Simulation summary

Q: What does PET-MAD-S 1.6 (machine-learned potential) give for Pd5Mg (P-62m)?
A: The mean atomic volume is 15 Å3/atom.

Task: estimate the PET-MAD-S 1.6 (machine-learned potential) result for PdSnF6 (R-3) (+0.75% biaxial strain in the (0001) plane).
Answer: mean atomic volume 14 Å3/atom

Task: estimate the r2SCAN meta-GGA result for ordered Cd0.25Hg0.5Zn0.25S (Cm) (-1.5% uniaxial strain along [100]).
Answer: mean atomic volume 24 Å3/atom

Q: What does r2SCAN meta-GGA give for RbBa2AgBr6 (R3)?
A: The mean atomic volume is 40 Å3/atom.

Q: What does OFR2 give for W2GeP (Cmm2)?
A: The mean atomic volume is 14 Å3/atom.

Q: What does r2SCAN meta-GGA give for TaCu3Al2 (P4/mmm)?
A: The mean atomic volume is 13 Å3/atom.

Q: What does MACE-MPA-0 (machine-learned potential) give for ZnTa2O6 (P42/mnm) (-1.5% uniaxial strain along [001])?
A: The mean atomic volume is 12 Å3/atom.
In experiments on unstrained ZnTa2O6 (Pbcn), the volume is 11.32 Å³/atom (diffraction).

Q: What does DFT-LDA give for ordered SnMnS1.5Te0.5 (Pm)?
A: The mean atomic volume is 23 Å3/atom.

Q: What does PET-MAD-S 1.6 (machine-learned potential) give for ordered Cd0.5Zn0.5S (P6_3mc)?
A: The mean atomic volume is 22 Å3/atom.

Task: estimate the r2SCAN+D3(BJ) result for wurtzite aluminum antimonide.
Answer: mean atomic volume 29 Å3/atom
In the lab, AlSb (F-43m) shows a volume of 28.86 Å³/atom (diffraction).

Q: What does WC give for Nb3Ir (Pm-3n)?
A: The mean atomic volume is 17 Å3/atom.
Experiment gives it a volume of 16.89 Å³/atom (diffraction).

Task: estimate the DFT (PBEsol) result for ZrCu2Si2 (I4/mmm).
Answer: mean atomic volume 14 Å3/atom

Task: estimate the DFT-LDA result for KAg3ZrSe4 (P-43m) (+0.8% uniaxial strain along [110]).
Answer: mean atomic volume 28 Å3/atom

Task: estimate the PET-OMat-S (machine-learned potential) result for ordered Ag3AuTe0.5Se1.5 (R3).
Answer: mean atomic volume 24 Å3/atom

Q: What does MACE-MPA-0 (machine-learned potential) give for lead diselenide (I4/mcm) (at 1.5 GPa)?
A: The mean atomic volume is 27 Å3/atom.

Q: What does r2SCAN+SOC give for Mg4Pt3AuAlGa (P1)?
A: The mean atomic volume is 18 Å3/atom.

Task: estimate the r2SCAN+rVV10 result for CdZn6S7 (R3m).
Answer: mean atomic volume 20 Å3/atom

Q: What does DFT (PBEsol) give for HgZnCdSe3 (Cc) (-1% uniaxial strain along [010])?
A: The mean atomic volume is 26 Å3/atom.

Task: estimate the SCAN0 result for InAl2N3 (P3m1).
Answer: mean atomic volume 12 Å3/atom

Task: estimate the DFT (PBEsol) result for TaMo7 (Im-3m).
Answer: mean atomic volume 16 Å3/atom

Task: estimate the PBEsol+D3(BJ) result for RbAg2CuS2 (I4/mmm).
Answer: mean atomic volume 22 Å3/atom

Task: estimate the DFT-LDA result for Cd2HgZnSe4 (Cm) (+1.6% biaxial strain in the (001) plane).
Answer: mean atomic volume 26 Å3/atom

Task: estimate the CHGNet 0.3.0 (machine-learned potential) result for nickel disilicide (Fm-3m) (-0.75% biaxial strain in the (110) plane).
Answer: mean atomic volume 13 Å3/atom
Experiment gives unstrained NiSi2 (Fm-3m) a volume of 13.17 Å³/atom (diffraction).

Q: What does r2SCAN+D3(BJ) give for ZrSn2S3Se3 (P3m1)?
A: The mean atomic volume is 25 Å3/atom.